Q: What does r2SCAN+rVV10 give for LiMgSb (P63mc)?
A: The atomic volume is 24 Å3/atom.

Q: What does r2SCAN give for the magnesium osmium silicide Mg₂OsSi (P6₃/mmc, no. 194)?
A: The atomic volume is 17 Å3/atom.

Q: What does optB86b-vdW give for NaNbBr₃Cl₅ (P1, no. 1)?
A: The atomic volume is 28 Å3/atom.

Q: What does r2SCAN+rVV10 give for Li3AgS2 (Ibam)?
A: The atomic volume is 17 Å3/atom.

Q: What does r2SCAN give for V₃GeN (Cmcm, no. 63)?
A: The atomic volume is 12 Å3/atom.

Task: estimate the HSE06 result for the rubidium silver palladium chloride Rb₂AgPdCl₅ (Cmmm, no. 65).
Answer: atomic volume 31 Å3/atom

Task: estimate the r2SCAN result for platinum dibismuthide (PtBi₂) (Fm3̄m, no. 225).
Answer: atomic volume 26 Å3/atom
As measured, PtBi2 (Pa-3) has a volume of 25.08 Å³/atom (diffraction).

Q: What does r2SCAN give for ZrNiAl intermetallic (P6̄2m, no. 189)?
A: The atomic volume is 16 Å3/atom.

Task: estimate the r2SCAN result for the nickel zinc gallium germanide Ni₃ZnGaGe (P6̄m2, no. 187) (spin-restricted).
Answer: atomic volume 14 Å3/atom

Task: estimate the r2SCAN+rVV10 result for BaCdSiTe₄ (I4̄, no. 82).
Answer: atomic volume 36 Å3/atom

Task: estimate the r2SCAN result for the rubidium sodium tantalum oxide RbNaTa₂O₆ (R3m, no. 160).
Answer: atomic volume 13 Å3/atom

Q: What does r2SCAN give for TlAgTe (P4/nmm)?
A: The atomic volume is 30 Å3/atom.
When TlAgTe (Pnma) is measured, the volume is 27.63 Å³/atom (diffraction).

Q: What does r2SCAN+rVV10 give for the cesium copper fluoride CsCuF₄ (P4/mmm, no. 123) (spin-restricted)?
A: The atomic volume is 15 Å3/atom.

Task: estimate the r2SCAN+rVV10 result for the cesium silver hydride CsAgH₂ (P4/mmm, no. 123).
Answer: atomic volume 23 Å3/atom

Task: estimate the r2SCAN result for potassium hexafluorostannate(IV) (K₂SnF₆) (P31c, no. 159).
Answer: atomic volume 16 Å3/atom

Task: estimate the r2SCAN result for Fr₂PoO₃ (P2₁/c, no. 14).
Answer: atomic volume 27 Å3/atom

Q: What does r2SCAN give for the scandium hafnium antimonide ScHfSb (I4/mmm, no. 139)?
A: The atomic volume is 23 Å3/atom.

Task: estimate the r2SCAN+rVV10 result for the lithium holmium sulfide LiHoS₂ (R3̄m, no. 166).
Answer: atomic volume 20 Å3/atom

Task: estimate the r2SCAN result for potassium dichloroiodate(I) (KICl₂) (R3̄m, no. 166).
Answer: atomic volume 42 Å3/atom
In experiments on KICl2 (P21/c), the volume is 33.47 Å³/atom (diffraction).

Task: estimate the r2SCAN+rVV10 result for alpha-platinum(IV) oxide (P3̄m1, no. 164).
Answer: atomic volume 11 Å3/atom

Task: estimate the r2SCAN+D4 result for Si₆IBr₂ (C2/m, no. 12).
Answer: atomic volume 26 Å3/atom

Task: estimate the r2SCAN+D4 result for CdZnCl4 (I-4).
Answer: atomic volume 27 Å3/atom

Q: What does r2SCAN give for the lithium palladium hydride LiPd₂H₂ (I4/mmm, no. 139) (spin-restricted)?
A: The atomic volume is 10 Å3/atom.

Task: estimate the HSE06 result for the sodium thallium aluminum sulfide Na₂TlAlS₄ (I4̄, no. 82).
Answer: atomic volume 25 Å3/atom

Q: What does r2SCAN give for Hf3Ti3CoIn2 (P-62m)?
A: The atomic volume is 19 Å3/atom.

Task: estimate the r2SCAN+D4 result for NbTe₄I (C2/c, no. 15).
Answer: atomic volume 33 Å3/atom

Task: estimate the r2SCAN result for the yttrium tin germanide YSnGe (Cmcm, no. 63).
Answer: atomic volume 24 Å3/atom

Task: estimate the r2SCAN+rVV10 result for CsBi₂ClF₆ (R3̄m, no. 166).
Answer: atomic volume 20 Å3/atom

Q: What does r2SCAN give for cesium uranyl tetrachloride (Cs₂UO₂Cl₄) (C2/m, no. 12)?
A: The atomic volume is 30 Å3/atom.
As measured, it has a volume of 28.39 Å³/atom (20 K, diffraction).

Task: estimate the r2SCAN result for the lithium iron rhodium phosphide LiFe₂Rh₂P₁₂ (C2/m, no. 12).
Answer: atomic volume 14 Å3/atom

Task: estimate the r2SCAN result for the lutetium copper silicide LuCuSi (P6₃/mmc, no. 194).
Answer: atomic volume 17 Å3/atom
Measurements on it find a volume of 17.33 Å³/atom (diffraction).

Task: estimate the r2SCAN result for calcium hexafluorozirconate (CaZrF₆) (C2/c, no. 15) (spin-restricted).
Answer: atomic volume 13 Å3/atom